Simulation summary

Within PBEsol, C2N5Ti7 (space group C2/m) (P = 12 GPa) is found to have a volume of 9.1 Å³ per atom. Ta2Nb5 (space group I4/mmm) was studied in WC, where its density of states within about 0.2 eV of the Fermi level equals 1.476 states/eV per atom. Within r2SCAN+rVV10, C2H12F6N6Ti (space group C2/m) ((001) in-plane biaxial strain of -1.2%) (remark: doubtful) is found to have a hole mass (harmonic mean over directions) of 2.222 m_e. Within HSE06+D3, C6F8O4 (space group P-1) (uniaxial [100] strain of -1.5%) is found to have a calculated smallest direct gap of 4.577 eV. Within PBEsol, I2MgO2Sr2 (space group C2/m) is found to have a volume of 24.2 Å³ per atom. FeGa5Y3 (space group P-62m) was studied in LDA, where its density of states within about 0.2 eV of the Fermi level equals 0.671 states/eV per atom and its largest spin moment on one atom equals 0.000 μB. Al2CrOs3 (space group Cmmm) was studied in LDA (remark: doubtful), where its volume equals 12.9 Å³ per atom. Within rVV10, C4Ge2Si3Sn3 (space group P3m1) (P = 3 GPa) is found to have a calculated band gap of 0.00 eV. Within PBEsol+DMFT, ClCuLaO7Sb2 (space group P4/mmm) (P = 3 GPa) is found to have a calculated band gap of 0.00 eV. CBrN (space group R3m) (on the lattice of CIN) was studied in r2SCAN+D3(BJ), where its bulk modulus equals 3 GPa. NbSeTe3W (space group P3m1) was studied in vdW-DF-cx, where its formation energy equals -0.32 eV per atom. C2Mg2NbZr3 (space group P-3m1) (P3m1-type order, 0% pairs of dissimilar atoms) was studied in HSE06 (remark: doubtful: it includes the strain energy of another functional's geometry), where its formation energy equals -0.51 eV per atom. Ti3Te4 (space group R-3m) was studied in rev-vdW-DF2, where its density equals 6.228 g/cm³, its mean distance to the nearest neighbour equals 2.782 Å, its lattice constant a equals 3.824 Å, its lattice constant c equals 41.31 Å and its mean distance from the Ti site to its 6 nearest neighbours equals 2.814 Å. Ba5BiO2P (space group Cm) was studied in HSE06, where its calculated band gap equals 1.72 eV. As3Be4K (space group P4/mmm) was studied in PBEsol+SOC, where its calculated smallest direct gap equals 0.744 eV. Within r²SCAN, Al2CMo4N (space group P-31m) is found to have a volume of 13.0 Å³ per atom. Within PBEsol, Cr3Sn (space group Pm-3n) is found to have a volume of 13.3 Å³ per atom. CoIrNiTa (space group Pmmm) was studied in PBEsol, where its volume equals 12.8 Å³ per atom. Within r²SCAN, CuPd2Sn4 (space group R-3m) ((11-20) in-plane biaxial strain of +1%) is found to have a density of states within about 0.2 eV of the Fermi level of 0.359 states/eV per atom, an energy relative to the unstrained cell of 1.449 meV/atom and a mean in-plane stress, positive in tension of 1.099 GPa. Within PBEsol+SOC, LaFe4Al8 (space group I4/mmm) is found to have a net magnetic moment of 0.43 μB per atom. Within r2SCAN+rVV10, VGe2 (space group P6222) is found to have a formation energy of -0.17 eV per atom. Bi2IS4Y (space group C2/m) was studied in BLYP (remark: doubtful: it includes the strain energy of another functional's geometry), where its formation energy equals -0.88 eV per atom. BrCd2I11Pb4 (space group Pm) was studied in DD-r2SCANH+SOC, where its calculated band gap equals 2.63 eV. O4PbPt (space group P2/m) was studied in MS-B86bl, where its density of states within about 0.2 eV of the Fermi level equals 0.058 states/eV per atom. NbO4V (space group Pmn21) was studied in HSE06 (remark: doubtful), where its calculated band gap equals 1.46 eV. Within WC, Hg7Se5Te2 (space group R3m) is found to have a calculated band gap of 0.00 eV. khatyrkite (Al2Cu) was studied in r2SCAN+D3(BJ), where its density of states within about 0.2 eV of the Fermi level equals 0.311 states/eV per atom. Within PBEsol, Ge5SnS5Se (space group P3m1) (-3% biaxial strain in the (10-10) plane) (remark: doubtful: the cells may differ in a second way, such as a distortion that only some of them made, so their differences needn't come from the stated change) is found to have a volume of 20.0 Å³ per atom. Within PBEsol, GePbSe4Sr (space group Ama2) (under +3.6% shear between [100] and [010]) is found to have an onset of strong absorption (10 per μm) of 1.928 eV, a reflectance at 589 nm of 38.20 %, a refractive index at 589 nm of 4.107, an extinction coefficient at 589 nm of 0.706, a refractive index at 193 nm of 1.566 and an extinction coefficient at 193 nm of 2.101. Within PBEsol, Cs2I6Po (space group Fm-3m) ((110) in-plane biaxial strain of +1.5%) is found to have an energy relative to the unstrained cell of 1.338 meV/atom and a mean in-plane stress, positive in tension of 0.284 GPa. demicheleite-(Cl) (bismuth thiochloride) was studied in r2SCAN+D4, where its volume equals 26.0 Å³ per atom. Measurements on it find a volume of 25.79 Å³/atom (diffraction). dialuminum trisulfide (space group I41md) was studied in HSE06, where its bulk modulus equals 33 GPa.